Computed values

crystal, symmetry, system, observed, theory, remark, result
Fe3Al, Fm-3m, -, -, PET-OMat-S (machine-learned potential), -, softest optical mode frequency at q = 0 (negative if unstable) 200.2 cm^-1
CuAu-ordered Ga2AsSb, -, "(001) biaxial strain, ε = +2%", "unstrained GaAs0.5Sb0.5 (alloy, F-43m): band gap = 0.81 eV", PBE+D3(BJ), -, calculated band gap 0.0 eV
Ge5HfN8, I-4, -, -, DFT-PBE, -, ρ 6.238 g/cm3; average nearest-neighbor distance 1.882 angstrom; a-axis length 7.044 angstrom; lattice parameter c 7.013 angstrom; mean distance d_avg of the 4 nearest atoms from the Hf site 2.021 angstrom
rubidium lead tribromide, Pm-3m, with the lattice vectors of RbCdBr3, -, WC, doubtful: the gap is so narrow that the bands may be inverted, m_h* (harmonic average over directions) 0.022 m_0
bismuth scandate, R3c, "(0001) biaxial strain, ε = -1%", unstrained BiScO3 (C2): volume = 13.73 Å³/atom (diffraction), DFT-PBEsol, -, cell volume per atom 13 Å^3/atom
HfTiGe2, Amm2, "(001) biaxial strain, ε = +2%", -, DFT-PBEsol, -, calculated band gap 0.0 eV
tin monoselenide, Fm-3m, with the lattice vectors of GeSe, -, DFT (LDA), -, average nearest-neighbor distance 2.758 angstrom; mean distance d_avg of the 6 nearest atoms from the Sn site 2.758 angstrom
Li5NCl2, R-3m, pressurized to 6 GPa, -, HSEsol, -, calculated smallest direct gap 3.665 eV
Hf4CN3, I4/mmm, pressurized to 12 GPa, -, DFT-r2SCAN, -, cell volume per atom 11 Å^3/atom
KSrZrNbO6, P4/nmm, "(001) biaxial strain, ε = +0.75%", -, HSE06@PBE, -, calculated band gap 3.0 eV
RbNdTe2, R-3m, -, -, DFT-PBE, -, electronic DOS in a window of about ±0.2 eV centered on the Fermi energy 1.274 states/eV per atom; average Fermi velocity 0.848 10⁵ m/s; spin polarisation near the Fermi level 99.85 %; max. atomic spin moment m_s 3.209 μB
In4S5Se, C2, -, -, PET-OMAD-S (machine-learned potential), -, ΔE_f -0.6 eV per atom